Simulation summary

Calculations on MgMnF6 (P312) with MACE-MPA-0 (machine-learned potential) yield a G_VRH of 36.49 GPa, a polycrystalline Young's modulus (Hill) of 89.07 GPa, a c11 of 87.13 GPa, a c12 of 30.09 GPa, a c13 of 32.72 GPa and a c33 of 117.6 GPa.

Calculations on orthorhombic MnFe5PtNi (#38) with WC (remark: doubtful: it includes the strain energy of another functional's geometry) yield a heat of formation of 0.05 eV/atom.

With GGA-PBEsol, we obtain for trigonal Ag7Co2Sn2Sb (#164) (at 12 GPa) a theoretical band-gap energy of 0.00 eV.

Calculations on wurtzite-stannite Cu2ZnGeS4 (uniaxial strain ε = -1.6% along [010]) with HSEsol yield a theoretical band-gap energy of 1.75 eV. Experiment gives unstrained Cu2ZnGeS4 (Pmn21) a band gap of 2.02 eV (300 K, polarized absorption).

With LDA, we obtain for LiZrPt2 (P4/mmm) a N(E) within ~0.2 eV of E_F of 0.351 states/eV per atom and a mean magnitude of the group velocity on the Fermi surface of 5.950 10⁵ m/s.

Calculations on ullmannite-type IrBiSe (uniaxial strain ε = -1.6% along [111]) with GLLB-SC yield an electron effective mass m* of 0.24 mₑ.

Calculations on cubic AuIn2 (#225) (uniaxial strain ε = -0.75% along [111]) with SCAN+rVV10 yield a V/N of 22.4 Å³/atom. Experiment gives unstrained AuIn2 (Fm-3m) a volume of 22.91 Å³/atom (diffraction).

Calculations on SrMgAg2Ga2 (P-3m1) with LDA (remark: doubtful: it includes the strain energy of another functional's geometry) yield a heat of formation of -0.34 eV/atom.

Calculations on coesite (SiO2) (C2/c) (-2.4% uniaxial strain along [001]) with HSE06+BSE yield a binding energy of the lowest Q = 0 exciton of 1.015 eV and an index of refraction n at a wavelength of 589 nm accounting for electron-hole attraction of 1.641. When unstrained SiO2 (coesite, C2/c) is measured, the refractive index is 1.59 (at 589 nm, single listed index). When unstrained SiO2 (α-quartz, P3121) is measured, the exciton binding energy is 0.6 eV (single crystal, approximate, absorption edge minus first exciton peak).

Calculations on La2ZrN2Se2 (I4/mmm) with PET-OMat-S+D3(BJ) (machine-learned potential) yield a frequency of the lowest Γ-point optical mode (negative values denote imaginary frequencies) of -144.8 1/cm.

With WC, we obtain for hexagonal Pt2Al3 (#194) (at 9 GPa) a N(E) within ~0.2 eV of E_F of 0.389 states/eV per atom.

Calculations on CuCo5 (Cmmm) with GGA-PBEsol yield a V/N of 10.5 Å³/atom.

With GGA-PBEsol, we obtain for cubic Ta3Hg (#223) a bulk modulus B_0 of 197 GPa.

Calculations on Pb2ZrO2Se2 (I4/mmm) (+1% uniaxial strain along [110]) with HSE yield a mean lateral strain ε_lat of -0.231 %.

Calculations on cubic Ar (#225) (at 2 GPa) with r2SCAN+D3(BJ) yield a theoretical direct gap E_g,dir of 9.934 eV. As measured, Ar (fcc, Fm-3m) at ambient pressure has a band gap of 14.2 eV.

Calculations on tetragonal TaCo8 (#139) with GGA-PBEsol yield a heat of formation of -0.04 eV/atom.